Computed values

According to EAM (force field), tetragonal Fe2Co2Ni3 (I4mm) has a Voigt–Reuss–Hill shear modulus of 61.32 GPa, an aggregate Young's modulus Y (VRH) of 162.9 GPa, a stiffness matrix element C11 of 277.4 GPa, a stiffness matrix element C12 of 57.37 GPa, a stiffness matrix element C13 of 140.4 GPa and a stiffness matrix element C33 of 191.2 GPa.

According to GFN1-xTB (tight binding), monoclinic SnSi5Ge6 (Cm) (+2.4% [100] uniaxial strain, lateral dimensions fixed) (remark: doubtful: the gap is so narrow that the bands may be inverted) has an effective mass of electrons of 0.28 m0.

At the GW (G0W0@PBE) level, cubic HfSiO4 (F-43m) ((001) biaxial strain, ε = -1.5%) shows a calculated Eg^dir of 6.919 eV.

At the r²SCAN level, hexagonal SiIn (P6_3mc) shows a DOS within ~0.2 eV of EF of 0.488 states/eV per atom and an average electron speed at the Fermi level of 7.654 10⁵ m/s.

According to LDA, monoclinic ordered ScTa0.5Nb0.5O4 (P2) (+2.4% [100] uniaxial strain, lateral dimensions fixed) has an E(ε) − E(0) of 5.951 meV atom⁻¹ and a uniaxial stress σ (positive in tension) of 6.988 GPa.

According to GW (G0W0@PBE), 1T-SnSe2 (P-3m1) has a calculated energy gap of 0.85 eV. As measured, it has a band gap of 1.0 eV (1T layered hexagonal (trigonal), optical absorption).

At the LDA level, zinc-blende AlSb (pressure: 4.5 GPa) shows a mean atomic volume of 26.9 Å^3/atom. In experiments on AlSb (F-43m) at ambient pressure, the volume is 28.86 Å³/atom (diffraction).

According to r²SCAN, orthorhombic TiSnSe4 (Imma) has a DOS within ~0.4 eV of EF of 0.253 states/eV per atom.